| Compound | Symmetry | System | Theory | Remark | Result | measured |
|---|---|---|---|---|---|---|
| Mo<sub>2</sub>TiSi<sub>6</sub> | No. 21 | - | SCAN | - | density of states within about 0.2 eV of the Fermi energy 0.365 states/eV per atom | - |
| Al<sub>8</sub>NiTiPt<sub>2</sub>Co<sub>4</sub> | No. 44 | - | GGA-PBE | - | density of states within about 0.4 eV of the Fermi energy 0.546 states/eV per atom | - |
| Sn<sub>2</sub>Ge<sub>3</sub>Si<sub>3</sub> | No. 6 | - | SevenNet-0 (machine-learned potential) | - | G<sub>Hill</sub> 17.33 GPa; Young's modulus E in the Hill approximation 47.16 GPa | - |
| MoNb<sub>2</sub>N<sub>3</sub> | No. 71 | - | GGA-PBE | - | volume 10.6 Å3/atom | - |
| TiTaSiGe | Pmmm | - | PET-OMat-S (machine-learned potential) | - | K<sub>0</sub> 145 GPa | - |
| HfZrO4 | Pmmn | - | AM05 | doubtful: it includes the strain energy of another functional's geometry | heat of formation -3.53 eV/atom | - |
| willemite-II Si<sub>3</sub>N<sub>4</sub> | - | uniaxially strained by -2.4% along [111] | GGA-PBE | - | volume 9.6 Å3/atom | unstrained Si3N4 (P63/m): volume = 10.42 Å³/atom (diffraction) |
| CrAgCs<sub>2</sub>Cl<sub>6</sub> | No. 164 | uniaxially strained by -2% along [11-20] | GGA-PBE | - | maximum spin magnetic moment on a single atom 2.864 Bohr magnetons; strain energy per atom 0.879 meV per atom; uniaxial stress σ (positive in tension) -0.388 GPa | - |
| GaInO<sub>3</sub> | No. 8 | ε = -3.6% along [010], all other strain components zero | GGA-PBE | - | mean NN distance 1.956 Å; shortest bond length from O to its first coordination sphere 1.891 Å | - |
| AgCo<sub>3</sub> | No. 187 | - | r²SCAN | doubtful: it includes the strain energy of another functional's geometry | heat of formation 0.27 eV/atom | - |
| FeCoZnSi | F-43m | - | SCAN | - | volume 11.7 Å3/atom | - |
| PbPt | No. 194 | - | WC | - | density of states within about 0.2 eV of the Fermi energy 0.488 states/eV per atom; Fermi-surface average of v<sub>F</sub> 7.929 10⁵ m/s | - |
| TaInAs<sub>2</sub>Cl<sub>2</sub> | No. 6 | +1.6% equibiaxial strain in (001) | optB88-vdW | - | calculated E<sub>g</sub> 0.00 eV | - |
| GeSSe | - | ultrathin sheet | GGA-PBE | doubtful: so small a gap may close between the k-points | calculated E<sub>g</sub> 0.06 eV | - |
| ReVSTe<sub>3</sub> | No. 156 | keeping the WReSTe<sub>3</sub> lattice | r²SCAN | - | calculated E<sub>g</sub> 0.00 eV | - |
| cubic perovskite BaMoO3 | Pm-3m | at 5 GPa | r²SCAN | - | density of states within about 0.2 eV of the Fermi energy 0.366 states/eV per atom | - |
| AlInO<sub>3</sub> | No. 160 | -2% equibiaxial strain in (11-20) | HSE06@PBE | - | calculated minimum direct band gap 4.253 eV | - |
| ReSSe | No. 187 | - | rSCAN | doubtful: it includes the strain energy of another functional's geometry | heat of formation -0.22 eV/atom | - |
| W4Se7Te | Cm | +1.6% uniaxial strain along [010], other dimensions held | PBE+D3(BJ) | - | calculated E<sub>g</sub> 0.82 eV | - |
| Al<sub>4</sub>GaInP<sub>6</sub> | No. 21 | - | PBE+D3(BJ) | - | directionally averaged hole effective mass (harmonic mean) 0.301 m0 | - |
| Ni<sub>4</sub>GeSi | No. 187 | at a pressure of 2.5 GPa | GGA-PBEsol | - | volume 10.9 Å3/atom | - |
| Cd<sub>2</sub>TeSe | No. 115 | -3% equibiaxial strain in (001) | GGA-PBE | - | volume 31.9 Å3/atom | - |
| CdTe | - | uniaxially strained by +1.2% along [001] | rSCAN | without LO-TO splitting | ω<sub>max</sub>(Γ) 137 1/cm | unstrained CdTe (F-43m): highest zone-centre phonon = 141 cm⁻¹ (Raman scattering) |
| TiBr3 | - | sheet, -0.75% uniaxial strain along a shortest lattice vector | GGA-PBE | - | density of states within about 0.2 eV of the Fermi energy 0.441 states/eV per atom; spin polarisation in the vicinity of the Fermi level 99.92 %; maximum spin magnetic moment on a single atom 0.739 Bohr magnetons; strain energy per atom 0.138 meV per atom; uniaxial stress (tension positive) -0.188 N/m | - |
| GeSi<sub>3</sub> | No. 12 | at a pressure of 4 GPa | GFN1-xTB (tight binding) | - | lowest zone-centre optic mode frequency (negative when imaginary) 69.23 1/cm | - |
| AlNb<sub>2</sub>C MAX phase | No. 194 | -1% equibiaxial strain in (11-20) | GGA-PBE | - | density of states within about 0.2 eV of the Fermi energy 0.400 states/eV per atom; strain energy per atom 3.077 meV per atom; mean in-plane normal stress in the tension-positive convention -3.469 GPa | - |
| Gd2SiMoO8 | I-4 | +0.75% biaxial strain in the (001) plane | GGA-PBEsol | - | magnetic moment 1.17 μB per atom | - |
| H4NF | P63mc | +6.75% shear strain between [1-100] and [0001] | GW (G0W0 from PBE) | - | calculated E<sub>g</sub> 9.53 eV | - |
| Ni<sub>2</sub>PtFe<sub>2</sub> | No. 8 | +3% equibiaxial strain in (001) | GGA-PBE | - | magnetic moment 1.44 μB per atom | - |
| K2NiF4-type Ca<sub>2</sub>GeO<sub>4</sub> | - | at a pressure of 10 GPa | rigid-ion Morse (force field) | - | volume 11.1 Å3/atom | Ca2GeO4 (Pnma) at ambient pressure: volume = 14.46 Å³/atom (295 K, diffraction) |
| NiPdGe<sub>2</sub> | No. 26 | - | GGA-PBEsol | - | volume 14.5 Å3/atom | - |
| rocksalt SiC | No. 225 | - | GGA-PBE | - | mass per unit volume 3.991 g cm⁻³; mean NN distance 2.028 Å; unit-cell edge length a 4.056 Å; minimum nearest-neighbour distance for Si 2.028 Å | SiC (6H, P63mc): density = 3.22 g/cm³ (ceramic, 298 K, hot-pressed SiC-N grade, minor sintering additives, about 0.6 wt% O) |